crystal; space group; system; method; remark; result; experiment
tetragonal AuNiO₂; P-4m2; -; PET-OMat-S (machine-learned potential); -; "G_VRH 18.75 GPa; Young's modulus E in the Hill approximation 52.93 GPa; elastic stiffness c11 147.0 GPa; elastic stiffness c12 37.26 GPa; elastic stiffness c13 83.42 GPa; elastic stiffness c33 268.1 GPa"; -
PbCdSeTe; R3m; -; HSE; -; calculated minimum direct band gap 1.317 eV; -
tetragonal Be₁₂V; I4/mmm; (001) biaxial strain, ε = +1%; GGA-PBEsol; -; mean atomic volume 8.5 Å3/atom; -
monoclinic AlSc₂N₃; C2/m; -; GGA-PBE; -; energy measured from that of the C2/m ordering with an unlike-pair fraction of 50% -44.26 meV atom⁻¹; -
Ge₂SeTe; -; 2D sheet; HSE06@PBE; -; E_vac − E_CBM 3.36 eV; -
rhombohedral Sc₃In₂N₅; R-3m; (0001) biaxial strain, ε = -1.5%; PET-MAD-S 1.6 (machine-learned potential); -; mean atomic volume 11.5 Å3/atom; -
MgZnZr4O10; Amm2; -; GGA-PBE; -; "mh* (harmonic average over directions) 3.188 m_e; G_VRH 53.18 GPa; Young's modulus E in the Hill approximation 142.1 GPa; isotropic Poisson ratio (VRH) 0.336; polycrystalline P-wave velocity 6.829 km/s"; -
cubic LaAu; Pm-3m; -; vdW-DF-C09; -; mean atomic volume 25.0 Å3/atom; -
cubic MgZn; Pm-3m; external pressure of 5 GPa; MACE-MPA-0 (machine-learned potential); -; mean atomic volume 16.3 Å3/atom; -
rock-salt LaS; Fm-3m; -; r2SCAN+D3(BJ); -; "density of states N(E) averaged over approximately EF ± 0.2 eV 0.534 states/eV per atom; average vF 7.472 10⁵ m/s"; -
9R Li; R-3m; -1% uniaxial strain along [0001]; GGA-PBEsol; -; "density of states N(E) averaged over approximately EF ± 0.2 eV 0.494 states/eV per atom; average vF 7.645 10⁵ m/s"; -
La2GeCl2; R-3m; -; MACE-MPA-0+D3(BJ) (machine-learned potential); -; "elastic stiffness c44 11.74 GPa; isotropic Poisson ratio (VRH) 0.305"; -
tetragonal Sr₂NiTeO₆; I4/m; -; GGA-PBE; not the ground state; mean atomic volume 12.8 Å3/atom; Sr2NiTeO6 (C2/m): volume 12.33 Å³/atom (diffraction)
orthorhombic Zr₃MoTi₄Si₈; Pmm2; -; MACE-MPA-0 (machine-learned potential); -; mean atomic volume 15.9 Å3/atom; -
rhombohedral GaIn₆P₇; R3m; (0001) biaxial strain, ε = -2.4%; GGA-PBEsol; -; CBM effective mass 0.07 m_e; -
trigonal Cd₄SSeTe₂; P3m1; +1.5% equibiaxial strain in (0001), other strain components zero; HSE06@PBE; -; calculated band gap Eg 0.82 eV; -
orthorhombic Y₂FeCo₃B₄; C222; uniaxially strained by +2.4% along [001]; PET-OMAD-S (machine-learned potential); -; mean atomic volume 11.7 Å3/atom; -
rhombohedral Hf₂Mo₂N₃; R3m; -; GGA-PBEsol; -; heat of formation -0.71 eV per atom; -
trigonal zinc silicon nitride; P3m1; -; GW (G₀W₀@PBE); -; calculated band gap Eg 1.54 eV; -
LiAg7; Fm-3m; +1.6% uniaxial strain along [110]; LDA; -; "density of states N(E) averaged over approximately EF ± 0.2 eV 0.274 states/eV per atom; strain energy per atom 1.407 meV atom⁻¹; uniaxial stress (tension positive) 1.699 GPa"; -
monoclinic Ag₂Cu₃NiSn₂; Pm; uniaxially strained by -4.5% along [010]; GGA-PBE; -; mean atomic volume 16.0 Å3/atom; -
tetragonal HfTiC₂; P4/mmm; -; r²SCAN; -; bulk modulus K 252 GPa; -
K3TaO8; I-42m; -; PET-OMAD-S (machine-learned potential); -; mean atomic volume 15.0 Å3/atom; -
zinc-blende copper(I) chloride; F-43m; -; GGA-PBEsol; -; calculated minimum direct band gap 0.544 eV; band gap 3.4 eV (0 K)
tetragonal ZrTi₃O₈; P-4m2; -3.6% equibiaxial strain in (110), other strain components zero; r²SCAN; doubtful; mh* (harmonic average over directions) 2.036 m_e; -
rhombohedral Hf₄ZrC₄O; R3m; uniaxially strained by +1.6% along [1-100]; GGA-PBE; -; "a-axis lattice constant 3.330 Å; lattice parameter c 39.99 Å; ρ_calc 11.38 g cm⁻³; average nearest-neighbor distance 2.283 Å; minimum first-shell distance around Hf 2.231 Å; largest Hf–ligand distance in the first coordination shell 2.413 Å"; -
tetragonal CuSnO₂; P4mm; -; LDA; -; mean atomic volume 14.6 Å3/atom; -
orthorhombic Cd₂SnGeAs₄; Aem2; -; LDA; -; energy relative to the I-4 ordering 34.04 meV atom⁻¹; -
hexagonal titanium monoselenide; P6₃/mmc; (0001) biaxial strain, ε = -1.2%; r2SCAN+rVV10; -; "density of states N(E) averaged over approximately EF ± 0.2 eV 0.540 states/eV per atom; strain energy per atom 2.856 meV atom⁻¹; mean biaxial stress (tension positive) -2.328 GPa"; -
rutile SnO2; P42/mnm; -; GGA-PBE; without LO-TO splitting; maximum zone-center phonon frequency (no LO-TO splitting) 707 1/cm; highest zone-centre phonon 779.2 cm⁻¹ (rutile, powder, Raman)
trigonal SnTa₄C₃Ge₂; P3m1; -; PET-MAD-S 1.6 (machine-learned potential); doubtful: it relaxed to a cell whose proportions differ from the given one's by over 8%; elastic stiffness c44 23.35 GPa; -
PdMnSbBi; P3m1; +1.5% biaxial strain in the (0001) plane; PET-OMat-S (machine-learned potential); -; mean atomic volume 22.5 Å3/atom; -